According to r2SCAN meta-GGA, orthorhombic YSn (No. 63) has a volume per atom of 27.5 A^3/atom. According to BEEF-vdW, orthorhombic CoNi₄Ir₇ (No. 65) (remark: doubtful: it includes the strain energy of another functional's geometry) has a formation energy of 0.06 eV per atom. At the HSE06 hybrid DFT level, orthorhombic ZnIn₂GeAs₂P₂ (No. 42) (superlattice period 1 + 1) shows an average bond length from P to its 4 closest atoms of 2.473 Å. According to PET-OMat-S (machine-learned potential), tetragonal Hf₂AuAl (No. 139) has a volume per atom of 18.9 A^3/atom. According to HSE06 hybrid DFT, tetragonal IrSnPb (No. 129) (superlattice period 1 + 1) has a density of states within about 0.4 eV of the Fermi energy of 0.348 states/eV per atom. According to PBEsol+D3(BJ), tetragonal Au₂Ga (No. 139) has a computed band gap Eg of 0.00 eV. At the HSE06 hybrid DFT level, tetragonal La₄MgAgPb₂ (No. 123) (superlattice period 1 + 1) shows a volume per atom of 30.7 A^3/atom. At the r2SCAN meta-GGA level, orthorhombic MnCu (No. 47) (superlattice period 1 + 1) shows a magnetic moment of 1.26 Bohr magnetons per atom. At the SCAN level, tetragonal RuWO₄ (No. 113) (superlattice period 2 + 2) shows a volume per atom of 10.8 A^3/atom. According to DFT (PBEsol), monoclinic CaLaCuSe₃ (No. 11) has a computed band gap Eg of 0.47 eV. At the DFT (PBEsol) level, tetragonal ordered Sr₀.₅Ca₀.₅F₂ (No. 123) (superlattice period 3 + 3) shows a volume per atom of 14.6 A^3/atom. According to HSE06 hybrid DFT, chalcopyrite copper aluminum ditelluride has a volume per atom of 27.6 A^3/atom. According to PBEsol+DMFT, HfTaCr4 (F-43m) has a largest persistent d-electron local moment in the paramagnet of 0.149 μ_B, a maximum instantaneous local moment of a d shell of 1.998 μ_B and a quasiparticle mass enhancement factor m*/mb of 1.224. At the MVS level, tetragonal Cu₂AlFeS₄ (No. 82) shows a density of states within about 0.4 eV of the Fermi energy of 0.249 states/eV per atom, an electron spin polarization in an energy window around EF of -26.95 % and a largest local spin magnetic moment μ_spin of 3.681 μ_B. At the r2SCAN0 level, monoclinic HfTiZr₂S₂Se₆ (No. 6) (superlattice period 1 + 1) shows a computed band gap Eg of 1.76 eV. According to SevenNet-l3i5 (machine-learned potential), tetragonal Ca₂Mn₂SbAsH₂ (No. 99) (superlattice period 1 + 1) (remark: not the ground state; doubtful: it relaxed to a cell whose proportions differ from the given one's by over 8%) has a formation energy of -0.35 eV per atom. According to r2SCAN+D3(BJ), rhombohedral CsLuTe₂ (No. 166) has a me* of 0.42 mₑ. At the r2SCAN meta-GGA level, orthorhombic WPt (No. 51) shows a volume per atom of 15.3 A^3/atom. According to r2SCAN meta-GGA, orthorhombic GdErB₃C₂ (No. 47) (superlattice period 2 + 2) has a formation energy of -0.66 eV per atom. At the AM05 level, trigonal NaAgCdS₂ (No. 156) shows a formation energy of -0.64 eV per atom. According to PBEsol+SOC, U2SOTe2 (P21/m) (2 + 2 superlattice) has a largest local spin magnetic moment μ_spin of 1.730 μ_B and a maximum absolute local orbital moment of 2.359 μ_B. At the PBEsol+D3(BJ) level, monoclinic ordered InSe₀.₅S₀.₅ (No. 10) (superlattice period 1 + 1) shows a directional harmonic mean hole mass ⟨1/mh*⟩⁻¹ of 0.467 mₑ. According to r2SCAN+D3(BJ), a sheet of GaAlSeS (two layers, turned 180°, Se over Se) has an interlayer binding energy of the bilayer of 0.253 J m-2. According to DFT (PBEsol), rhombohedral Sc₂TaNbN₄ (No. 160) (superlattice period 2 + 2) has a formation energy of -1.74 eV per atom. At the r2SCAN meta-GGA level, tetragonal AlGaSnBi₂ (No. 123) (superlattice period 2 + 2) (remark: doubtful: it relaxed to a cell whose proportions differ from the given one's by over 8%) shows a density of states within about 0.4 eV of the Fermi energy of 0.476 states/eV per atom. According to r2SCAN meta-GGA, tetragonal TiWMn (No. 107) has a formation energy of -0.04 eV per atom. According to PET-OMAD-S (machine-learned potential), tetragonal CsRbMg₂Sb₂ (No. 99) has a formation energy of -0.60 eV per atom. According to PET-OMat-S (machine-learned potential), CaCe3Se2S2 (Cmmm) (1 + 1 superlattice) has a VRH shear modulus G of 36.86 GPa, a Young's modulus (Voigt–Reuss–Hill average) of 92.01 GPa, a maximum zone-centre vibrational frequency of the computational cell of 237.3 1/cm, a Poisson's ratio (Voigt–Reuss–Hill average) of 0.248, a longitudinal acoustic velocity (polycrystalline average) of 4.400 km/s and a speed of sound (shear waves, polycrystal) of 2.547 km/s. According to r2SCAN meta-GGA, tetragonal HoTiGe (No. 129) has a density of states within about 0.4 eV of the Fermi energy of 1.109 states/eV per atom, an electron spin polarization in an energy window around EF of -36.44 % and a largest local spin magnetic moment μ_spin of 4.093 μ_B. In experiments on HoTiGe (P4/nmm), the ordered moment is 10 μB (for Ho, 2 K, neutron powder diffraction). According to HSE06 hybrid DFT, triclinic Li₃AgH₄Se₂S₂ (No. 1) (superlattice period 1 + 1) has a me* of 0.39 mₑ. At the MACE-MPA-0 (machine-learned potential) level, PtRhCo8 (P21/m) (2 + 2 superlattice) shows a B0 of 209 GPa. According to HSE06 hybrid DFT, a 2D sheet of GeSb₂Se₄ (bilayer, 0° twist, Se over deeper-lying Se) has a computed band gap Eg of 0.00 eV.